Simulation summary

Compound; Space group; System; Theory; Remark; Result; lab value
Zr2WRu3Si3; Amm2; -; PET-OMat-S (machine-learned potential); -; V/N 15.4 Å3/atom; -
Fe2PtPdNi4; Pmm2; -; r²SCAN; -; total magnetic moment per atom 1.27 μB/atom; -
MgVO3; Cmcm; -3% equibiaxial strain in (010), other strain components zero; HSE; -; "maximum site-projected spin moment 0.706 μ_B; 50th-percentile optical transition energy 10.13 eV"; -
CrBiS2; C2/m; -; DFT-LDA; -; total magnetic moment per atom 0.00 μB/atom; -
CrN; I4/mmm; -3% axial strain along [100] at fixed cross-section; TASK; -; total magnetic moment per atom 0.00 μB/atom; -
NbV2Sn6; C222; -; GGA-PBEsol; -; heat of formation -0.03 eV atom⁻¹; -
AgC6F5; Cmcm; -; HSE06+D3; -; "calculated direct band gap 4.686 eV; direction-averaged hole mass m_h (harmonic mean) 1.020 m₀"; -
C2H18CdN2O12S2; P-1; -; HSE06+D3(BJ); -; average electron effective mass 0.81 m₀; -
HfZrVS6; Cm; FM; rVV10; -; V/N 21.3 Å3/atom; -
RuNiCu5Al; Pmm2; 2 GPa; DFT-LDA; -; electronic DOS in a window of about ±0.2 eV centered on the Fermi energy 0.757 states/eV per atom; -
β-MoSi2; P6222; -1.5% uniaxial strain along [11-20]; TPSS; -; V/N 13.2 Å3/atom; unstrained MoSi2 (I4/mmm): volume 13.42 Å³/atom (diffraction)
TiMnSb; P4/nmm; +3.38% shear strain between [001] and [100]; M11-L; -; electronic DOS in a window of about ±0.2 eV centered on the Fermi energy 0.473 states/eV per atom; -
ZrNbGa; I4/mmm; uniaxially strained by +1% along [110]; PET-OMAD-S (machine-learned potential); -; "strain energy 1.184 meV atom⁻¹; longitudinal stress in uniaxial tension (+) or compression (−) 1.996 GPa"; -
Ni3Cd; I4/mmm; -; r²SCAN; -; V/N 12.6 Å3/atom; -
V2Pb; I4/mmm; -; PET-OMat-S (machine-learned potential); -; "VRH shear modulus G 59.30 GPa; Young's modulus (Voigt–Reuss–Hill average) 151.2 GPa; second-order elastic constant C11 195.0 GPa; second-order elastic constant C12 97.10 GPa; second-order elastic constant C13 68.00 GPa; second-order elastic constant C33 162.2 GPa"; -
AgCa2GaTe4; I-42m; -; SevenNet-0 (machine-learned potential); without LO-TO splitting; highest-frequency Γ mode without LO–TO splitting 191 cm^-1; -
CsInVCl6; P312; two-up, two-down spin sequence; LDA+U; -; "maximum site-projected spin moment 2.376 μ_B; relative energy (FM start = 0) -0.012 meV per V atom"; -
Ag4Tl4S6TeSe; P1; uniaxially strained by +3.6% along [001]; GGA-PBEsol; -; "strain energy 4.202 meV atom⁻¹; longitudinal stress in uniaxial tension (+) or compression (−) 1.447 GPa"; -
SnSe; P21/m; uniaxially strained by -2% along [100]; r2SCAN+rVV10; -; average electron effective mass 0.19 m₀; -
W2CoPt; Pmmm; -; r²SCAN; -; V/N 14.4 Å3/atom; -
Nb3TeI7; P3m1; +1.6% axial strain along [11-20] at fixed cross-section; r2SCAN+D3(BJ); -; "mean NN distance 2.811 angstrom; distance from niobium to the closest atom in its first coordination shell 2.706 angstrom; largest Nb–ligand distance in the first coordination shell 3.085 angstrom"; -
Zr2N2Te; P-3m1; uniaxially strained by -0.75% along [11-20]; r²SCAN; -; V/N 16.8 Å3/atom; -
Ta15Ru; Pm-3m; -; AM05; -; electronic DOS in a window of about ±0.4 eV centered on the Fermi energy 1.171 states/eV per atom; -
TaZnGa2; P4/mmm; -; WC; doubtful; mean magnitude of the group velocity on the Fermi surface 6.101 10⁵ m/s; -
ordered Zr0.5Ti2.5S4; Cmmm; +3% axial strain along [001] at fixed cross-section; GFN1-xTB (tight binding); -; electronic DOS in a window of about ±0.4 eV centered on the Fermi energy 3.065 states/eV per atom; -
ordered YGa0.5Al0.5; P4/mmm; -; GGA-PBEsol; -; bulk modulus B_0 70 GPa; -
CaInBr6; Fm-3m; -; HSEsol; -; calculated VBM–CBM gap 0.00 eV; -
CrVHfN3; P3m1; -; PBEsol+SOC; -; "electronic DOS in a window of about ±0.2 eV centered on the Fermi energy 0.468 states/eV per atom; maximum site-projected spin moment 2.240 μ_B; maximum absolute m_orb over all atomic sites 0.023 μ_B"; -
Tb12Fe2Cd3; I4/mmm; -; GGA-PBE; -; heat of formation -0.12 eV atom⁻¹; -
BeZn5S4Te2; P3m1; -; TASK; -; direction-averaged hole mass m_h (harmonic mean) 0.350 m₀; -
YSn2; Cmcm; -; GGA-PBEsol; -; electronic DOS in a window of about ±0.2 eV centered on the Fermi energy 0.438 states/eV per atom; -
Sr3MgFe2O9; P-3m1; -3% biaxial strain in the (0001) plane; SOGGA11; doubtful; average electron effective mass 2.20 m₀; -